{"formula": "AlSrBa2O", "sg": "P4/mmm", "xc": "MACE-MPA-0 (machine-learned potential)", "single-crystal elastic constant C44 [GPa]": 29.23, "Poisson's ratio (Voigt–Reuss–Hill average)": 0.223, "longitudinal sound velocity vl (polycrystalline) [km/s]": 3.952, "aggregate shear-wave velocity VS [km/s]": 2.359, "Debye temperature from elastic constants [K]": 246.5}
{"formula": "IrCoTa", "sg": "Pmmm", "xc": "PBEsol+DMFT", "maximum dynamically screened moment of a d shell in the paramagnetic state [μ_B]": 0.199, "largest instantaneous d-shell magnetic moment [μ_B]": 1.468, "QP mass enhancement": 1.241}
{"formula": "Pd4FeMn3", "sg": "P4/mmm", "xc": "PBEsol+DMFT", "remark": "not the ground state", "maximum dynamically screened moment of a d shell in the paramagnetic state [μ_B]": 3.952, "largest instantaneous d-shell magnetic moment [μ_B]": 4.042}
{"formula": "AlCuF6", "sg": "R-3", "xc": "DFT-r2SCAN", "cell parameter a [angstrom]": 4.786, "unit-cell parameter c [angstrom]": 12.80, "ρ [g/cm³]": 4.012, "mean NN distance [angstrom]": 1.818}
{"formula": "Pt7Co2", "sg": "P-31m", "xc": "PET-OMat-S (machine-learned potential)", "volume [Å³/atom]": 14.8}
{"formula": "Sn2Cu2Y", "sg": "P4/nmm", "case": "+2% (001) biaxial strain, out-of-plane dimension fixed", "xc": "HSE12s", "strain-induced change in total energy [meV/atom]": 9.032, "average of the two in-plane principal stresses (tension taken as positive) [GPa]": 3.308}
{"formula": "Cu3WTi4", "sg": "P4/mmm", "case": "(100) biaxial strain, ε = -1.5%", "xc": "DFT-PBEsol", "computed band-gap energy [eV]": 0.00}
{"formula": "Sc2MnAuC", "sg": "P4/mmm", "xc": "PBEsol+DMFT", "remark": "not the ground state", "maximum dynamically screened moment of a d shell in the paramagnetic state [μ_B]": 1.704, "largest instantaneous d-shell magnetic moment [μ_B]": 2.456, "QP mass enhancement": 2.446}
{"formula": "In", "sg": "I4/mmm", "xc": "r2SCAN+D3(BJ)", "volume [Å³/atom]": 25.5, "experimental value": "volume = 26.02 Å³/atom (diffraction)"}
{"formula": "PdRb2H6", "sg": "Fm-3m", "xc": "DFT (LDA)", "GH [GPa]": 7.83, "Hill-averaged Young's modulus [GPa]": 20.59, "single-crystal elastic constant C11 [GPa]": 28.24, "single-crystal elastic constant C12 [GPa]": 13.73, "single-crystal elastic constant C44 [GPa]": 8.23}
{"formula": "ilmenite TiNiO3", "case": "uniaxial [0001] strain of +1%", "xc": "DFT-PBEsol", "net magnetization [μB per atom]": 0.40, "experimental value": "unstrained TiNiO3 (R-3): saturation moment per atom = 0.446 μB (in a saturating field, 1.5 K, pulsed-field magnetisation)"}
{"formula": "RuBaGeO6", "sg": "P312", "xc": "PBEsol+SOC", "net magnetization [μB per atom]": 0.18}
{"formula": "Pt8IrCoNb2", "sg": "P-4m2", "xc": "SevenNet-l3i5 (machine-learned potential)", "formation energy [eV/atom]": 0.00}
{"formula": "MoIr3", "sg": "P63/mmc", "case": "-1.5% uniaxial strain along [1-100]", "xc": "DFT-r2SCAN", "average strain perpendicular to the loading direction [%]": 0.377}
{"formula": "Zn2Hg3Mg2S7", "sg": "R3m", "xc": "BLYP", "harmonic average of the effective mass of holes over crystal directions [mₑ]": 0.348}
{"formula": "HfHgGa2", "sg": "P4/mmm", "xc": "MS-PBEl", "formation energy [eV/atom]": -0.32}